Q: What does PBEsol give for yavapaiite-type BaGeP2O8 (-3% [100] uniaxial strain)?
A: The mean atomic volume is 12.8 Å³/atom.
When unstrained BaGeP2O8 (C2/m) is measured, the volume is 12.95 Å³/atom (293 K, diffraction).

Q: What does PBE give for LiVO2 (space group I41/amd)?
A: The mean atomic volume is 8.8 Å³/atom.

Q: What does PBEsol give for Mg5S3Se2 (space group R3m)?
A: The mean atomic volume is 23.9 Å³/atom.

Task: estimate the PET-OMat-S (machine-learned potential) result for PtHf4C4Sn (space group P3m1).
Answer: mean atomic volume 17.7 Å³/atom

Q: What does r2SCAN give for Y4AsO4Cl (space group P2/m)?
A: The mean atomic volume is 17.2 Å³/atom.

Q: What does PBE+D3(BJ) give for MoReS2Se2 (space group P-6m2) (+1.2% (0001) biaxial strain)?
A: The mean atomic volume is 18.2 Å³/atom.

Task: estimate the Stillinger-Weber (force field) result for Zn6SeS2Te3 (space group P31m) (+1.6% biaxial strain in the (0001) plane).
Answer: mean atomic volume 25.2 Å³/atom

Q: What does PET-OMAD-S+D3(BJ) (machine-learned potential) give for GeSiO4 (space group Cmmm) (-1.5% (001) biaxial strain)?
A: The mean atomic volume is 8.3 Å³/atom.

Task: estimate the PET-OMat-S (machine-learned potential) result for Zn3SSeTe (space group P3m1) (+1.5% biaxial strain in the (0001) plane).
Answer: mean atomic volume 24.9 Å³/atom

Q: What does PET-OMat-S (machine-learned potential) give for HfSi5C5Sn (space group P3m1)?
A: The mean atomic volume is 13.2 Å³/atom.

Task: estimate the optB88-vdW result for GeSn7 (space group P-43m) (+0.8% uniaxial strain along [110]).
Answer: mean atomic volume 35.1 Å³/atom

Q: What does LDA give for Pb2TiHfO6 (space group Pmm2) (-1% (001) biaxial strain)?
A: The mean atomic volume is 12.9 Å³/atom.

Q: What does PBE+D3(BJ) give for BaAgAs (space group P63/mmc)?
A: The mean atomic volume is 27.2 Å³/atom.
As measured, it has a volume of 27.32 Å³/atom (diffraction).

Q: What does PBEsol give for GeBiSbSe4 (space group I-4m2) (at a pressure of 4 GPa)?
A: The mean atomic volume is 24.5 Å³/atom.

Task: estimate the LDA result for Sc3B5N8 (space group Pmm2).
Answer: mean atomic volume 9.2 Å³/atom

Q: What does LAK give for Pb2SSe (space group P4/mmm) (-1% [001] uniaxial strain)?
A: The mean atomic volume is 29.5 Å³/atom.